PET-MAD-S 1.6 (machine-learned potential) gives Cs2Li3At5 (C2/m) (remark: doubtful: it relaxed to a cell whose proportions differ from the given one's by over 8%) a ΔEf of -1.45 eV atom⁻¹.
PBEsol gives BaBiO3 (P-1) an average volume per atom of 16.4 Å3/atom. When BaBiO3 (C2/m) is measured, the volume is 16.42 Å³/atom (diffraction).